crystal  space group  experiment  method  average volume per atom [Å³ per atom]
Ti3C  Immm  -  r2SCAN  14.6
Sc3Zr2TiN6  C2/m, no. 12  -  r2SCAN  11.3
LaCu3Ga2  P63/mmc  -  r2SCAN  17.4
Ra2LaCu2TaO8  P4/mmm, no. 123  -  r2SCAN+U  14.1
lead monosulfide (PbS)  P6_3/m, no. 176  PbS (Fm-3m): volume 26.06 Å³/atom (250 K, diffraction)  r2SCAN+rVV10  29.3
Sc4MgAg5  P4/mmm, no. 123  -  r2SCAN  19.6
Sr2AcSbO6  P2_1/c, no. 14  -  r2SCAN  15.6
SrCaAgGa  F-43m, no. 216  -  r2SCAN  27.1
La2MnCu3Ge4  P-4m2  -  r2SCAN  18.6
Y6Ir2Te3Se  C2/m, no. 12  -  r2SCAN+rVV10  26.7
triiron aluminide (Fe3Al)  R-3m, no. 166  -  r2SCAN  12.3
V2Rh2C  R-3m, no. 166  -  r2SCAN  11.8
ordered Sr0.25Ca0.75Se  Cmmm, no. 65  -  r2SCAN+rVV10  26.9
SrScHfPt2  I-4m2, no. 119  -  r2SCAN  23.3
La2Pt4Al5  Fmmm, no. 69  -  r2SCAN  19.4
Na3Ce2NpS6  C2/m  -  r2SCAN  24.6
Ba2Mg3ZnGe4  P-4m2, no. 115  -  r2SCAN  23.9
Sc2ZrCu3Al3  Amm2, no. 38  -  r2SCAN  16.5
Y6AuZn2  Immm, no. 71  -  r2SCAN  26.3
Rh4Sn5  Fmmm  -  r2SCAN  19.5
HfRhPtIn  F-43m  -  r2SCAN  17.2
Ba4YNp3O12  C2/m  -  r2SCAN  16.8
BaRh2Sb  R-3m  -  r2SCAN+rVV10  24.3
Ac6MoO12  R-3, no. 148  -  r2SCAN  17.6
CsV(SO4)2  R-3, no. 148  -  r2SCAN+U  15.2
Y4CP  C2/c, no. 15  -  r2SCAN+rVV10  25.1
La5ZnGe3  P6_3/mcm, no. 193  -  r2SCAN  28.0
Ba2Au3Zn4Al  P-4m2, no. 115  -  r2SCAN  22.5
TiMnSi2  Immm, no. 71  -  r2SCAN  13.1
FeIrCuZn  I-4m2, no. 119  -  r2SCAN  13.0
CmZnPO  R-3m, no. 166  -  r2SCAN  17.3
Rh2In2Sn  P-3m1, no. 164  -  r2SCAN  19.1